Computed values

Within HSE06, Zn2PCl (No. 156) (biaxial ε∥ = -0.75%, (0001) plane) is found to have a calculated Eg^dir of 0.400 eV. epsilon-FeSi (P213) (-2% uniaxial strain along [001]) was studied in GGA-PBEsol (remark: doubtful: the gap is so narrow that the bands may be crossed or inverted), where its calculated Eg^dir equals 0.143 eV. As measured, unstrained FeSi (cubic FeSi (B20), P213) has a smallest direct gap of 0.07 eV (single crystal, 7 K, spectroscopic ellipsometry).